At the PBEsol level, KTaO3 (space group R3m) shows a volume of 12.6 Å³/atom. As measured, KTaO3 (Pm-3m) has a volume of 12.69 Å³/atom (298 K, diffraction).
At the r2SCAN level, the (100) surface of LaScGe (space group I4/mmm) (6.5 Å film) shows a mean distance to the nearest neighbour of 2.961 Å, a distance between the film's outermost nuclei of 4.940 Å and a shortest distance between two atoms of 2.793 Å.
At the PBEsol level, vanadium-site Nb in TiVGe<sub>4</sub> (space group #22) (1 in 6) shows a substitution energy of -0.56 eV.
At the r2SCAN level, HfNbAl<sub>6</sub>(010) (space group #12) (3.9 Å film) shows a density of states within about 0.2 eV of the Fermi level of 0.604 states/eV per atom.
According to RPBE+D3, a (001) film of silica (about 9 Å thick, with S for the outermost O) has an electron affinity of 3.80 eV.
According to PBE, Li<sub>2</sub>Pd<sub>2</sub>PtSN<sub>8</sub> (space group #12) has a mean distance from Pd to its 6 nearest neighbours of 2.074 Å and a mean distance from Pt to its 6 nearest neighbours of 2.044 Å.
At the LDA level, a sheet of ZrAsBr (remark: doubtful) shows an electron affinity of 3.74 eV.
According to LDA, Ti<sub>2</sub>TaW<sub>3</sub>(11-20) (space group #156) (9.0 Å film) (remark: doubtful: it includes the strain energy of another functional's geometry) has a surface energy of 3.00 J/m2.